Computed values

SrTa2Sb2O11 (space group No. 8) by r²SCAN => a-axis lattice constant 9.328 Å, cell parameter along the b axis 5.879 Å, unit-cell parameter c 9.351 Å, crystallographic density Dx 5.825 g/cm³, mean distance to the closest neighbouring atom 1.914 Å, conventional-cell β 105.0 °
Sr2RhFeSi2 (space group P-4m2) by GGA-PBEsol => a-axis lattice constant 4.062 Å, unit-cell parameter c 8.360 Å, crystallographic density Dx 4.698 g/cm³, mean distance to the closest neighbouring atom 2.614 Å
In5AlP2As4 (space group No. 99), uniaxial strain ε = -1% along [110] by GGA-PBEsol => a-axis lattice constant 3.898 Å, unit-cell parameter c 16.69 Å, crystallographic density Dx 6.305 g/cm³, mean distance to the closest neighbouring atom 2.680 Å, shortest center-to-vertex distance in the Al coordination polyhedron 2.547 Å, distance from Al to its farthest first-shell neighbor 2.773 Å
Rb2KRuF6 (space group No. 225) by r²SCAN => a-axis lattice constant 8.941 Å, crystallographic density Dx 3.950 g/cm³, mean distance to the closest neighbouring atom 2.281 Å
PbHgTe2 (space group No. 12), (010)-plane biaxial strain: -1.6% by r²SCAN => a-axis lattice constant 7.539 Å, cell parameter along the b axis 13.93 Å, unit-cell parameter c 7.550 Å, crystallographic density Dx 8.760 g/cm³, mean distance to the closest neighbouring atom 2.993 Å, shortest center-to-vertex distance in the Te coordination polyhedron 2.934 Å
In4AlP4Sb (space group No. 44), (001)-plane biaxial strain: -1.5% by r²SCAN => a-axis lattice constant 4.139 Å, cell parameter along the b axis 4.139 Å, unit-cell parameter c 30.17 Å, crystallographic density Dx 4.703 g/cm³, mean distance to the closest neighbouring atom 2.530 Å, shortest center-to-vertex distance in the Al coordination polyhedron 2.414 Å
Au (space group Fm-3m) by r²SCAN => a-axis lattice constant 4.127 Å, crystallographic density Dx 18.61 g/cm³, mean distance to the closest neighbouring atom 2.918 Å, shortest center-to-vertex distance in the Au coordination polyhedron 2.918 Å, distance from Au to its farthest first-shell neighbor 2.918 Å; vs experimental value: a = 4.08 Å (fcc), density = 19.3 g/cm³ (native gold)
NdS3 (space group No. 63) by rev-vdW-DF2 => a-axis lattice constant 3.751 Å, cell parameter along the b axis 23.23 Å, unit-cell parameter c 3.751 Å, crystallographic density Dx 4.886 g/cm³, mean distance to the closest neighbouring atom 2.715 Å, shortest center-to-vertex distance in the Nd coordination polyhedron 2.778 Å
BaTiAs2O8 (space group No. 147), (0001)-plane biaxial strain: +4.5% by HSE06 => a-axis lattice constant 5.373 Å, unit-cell parameter c 7.394 Å, crystallographic density Dx 4.159 g/cm³, mean distance to the closest neighbouring atom 1.809 Å, shortest center-to-vertex distance in the O coordination polyhedron 1.657 Å, distance from O to its farthest first-shell neighbor 1.937 Å
CoPdZnO4 (space group No. 74) by GGA-PBEsol => a-axis lattice constant 5.755 Å, cell parameter along the b axis 5.813 Å, unit-cell parameter c 8.700 Å, crystallographic density Dx 6.726 g/cm³, mean distance to the closest neighbouring atom 1.931 Å
Fe2TiO4 (space group Fd-3m) by r²SCAN => a-axis lattice constant 8.453 Å, crystallographic density Dx 4.917 g/cm³, mean distance to the closest neighbouring atom 1.918 Å; vs experimental value: a = 8.535 Å (ulvöspinel), density = 4.776 g/cm³ (ulvospinel)
Co4PtAl5 (space group No. 123), (001)-plane biaxial strain: -1.6% by r²SCAN => a-axis lattice constant 2.759 Å, unit-cell parameter c 15.35 Å, crystallographic density Dx 8.040 g/cm³, mean distance to the closest neighbouring atom 2.459 Å, shortest center-to-vertex distance in the Pt coordination polyhedron 2.683 Å, distance from Pt to its farthest first-shell neighbor 2.759 Å
MgMnCu4Zn2 (space group No. 123) by r²SCAN => a-axis lattice constant 4.175 Å, unit-cell parameter c 6.056 Å, crystallographic density Dx 7.300 g/cm³, mean distance to the closest neighbouring atom 2.566 Å, shortest center-to-vertex distance in the Mn coordination polyhedron 2.553 Å, distance from Mn to its farthest first-shell neighbor 2.553 Å
Cd2PbSiAs4 (space group No. 121) by r²SCAN => a-axis lattice constant 5.948 Å, unit-cell parameter c 12.17 Å, crystallographic density Dx 5.860 g/cm³, mean distance to the closest neighbouring atom 2.487 Å
CdI2-type silicon disulfide, pressure: 2 GPa by HSE06+D3 => a-axis lattice constant 3.238 Å, unit-cell parameter c 5.663 Å, crystallographic density Dx 2.977 g/cm³, mean distance to the closest neighbouring atom 2.278 Å, shortest center-to-vertex distance in the S coordination polyhedron 2.278 Å, distance from S to its farthest first-shell neighbor 2.278 Å; vs experimental value: SiS2 (Ibam) at ambient pressure: density = 2020 kg/m³ (298 K)
Sc3Zn4Si4 (space group No. 71), uniaxial strain ε = -3.6% along [010] by r²SCAN => a-axis lattice constant 4.047 Å, cell parameter along the b axis 6.312 Å, unit-cell parameter c 13.80 Å, crystallographic density Dx 4.792 g/cm³, mean distance to the closest neighbouring atom 2.523 Å, shortest center-to-vertex distance in the Zn coordination polyhedron 2.389 Å
CrB-type scandium monosilicide, (100)-plane biaxial strain: +3% by r²SCAN => a-axis lattice constant 3.922 Å, cell parameter along the b axis 10.20 Å, unit-cell parameter c 3.771 Å, crystallographic density Dx 3.216 g/cm³, mean distance to the closest neighbouring atom 2.638 Å, shortest center-to-vertex distance in the Sc coordination polyhedron 2.790 Å; vs experimental value: ScSi (Cmcm): a = 3.988, b = 9.882, c = 3.659 Å (powder, experimental cell quoted from ICSD 42946, on the paper's own axes); unstrained ScSi (Cmcm): density = 3.363 g/cm³ (X-ray)
Ti3Sn (space group No. 221) by r²SCAN => a-axis lattice constant 4.154 Å, crystallographic density Dx 6.075 g/cm³, mean distance to the closest neighbouring atom 2.938 Å, shortest center-to-vertex distance in the Sn coordination polyhedron 2.938 Å, distance from Sn to its farthest first-shell neighbor 2.938 Å; vs experimental value: Ti3Sn (P63/mmc): density = 6 g/cm³
Ba3IrO6 (space group No. 12), (010)-plane biaxial strain: -1.2% by HSE06 => a-axis lattice constant 10.34 Å, cell parameter along the b axis 6.154 Å, unit-cell parameter c 6.222 Å, crystallographic density Dx 7.024 g/cm³, mean distance to the closest neighbouring atom 2.145 Å, shortest center-to-vertex distance in the Ir coordination polyhedron 1.923 Å
Co2WSi3 (space group No. 115), (001)-plane biaxial strain: +0.8% by HSE06 => a-axis lattice constant 3.863 Å, unit-cell parameter c 5.361 Å, crystallographic density Dx 8.012 g/cm³, mean distance to the closest neighbouring atom 2.348 Å, shortest center-to-vertex distance in the Si coordination polyhedron 2.342 Å, distance from Si to its farthest first-shell neighbor 2.359 Å
BaAlCuS3 (space group No. 63) by r²SCAN => a-axis lattice constant 3.765 Å, cell parameter along the b axis 13.24 Å, unit-cell parameter c 9.681 Å, crystallographic density Dx 4.460 g/cm³, mean distance to the closest neighbouring atom 2.454 Å
Fe5Ga2Si (space group No. 139) by GGA-PBEsol => a-axis lattice constant 3.935 Å, unit-cell parameter c 11.29 Å, crystallographic density Dx 8.485 g/cm³, mean distance to the closest neighbouring atom 2.394 Å
RaCr2Bi2 (space group No. 139), (110)-plane biaxial strain: -1% by GGA-PBEsol => a-axis lattice constant 4.719 Å, unit-cell parameter c 12.50 Å, crystallographic density Dx 8.924 g/cm³, mean distance to the closest neighbouring atom 2.951 Å, shortest center-to-vertex distance in the Bi coordination polyhedron 2.762 Å, distance from Bi to its farthest first-shell neighbor 2.762 Å
Pt3PdNi4 (space group No. 25) by GGA-PBEsol => a-axis lattice constant 2.667 Å, cell parameter along the b axis 3.604 Å, unit-cell parameter c 10.70 Å, crystallographic density Dx 14.97 g/cm³, mean distance to the closest neighbouring atom 2.519 Å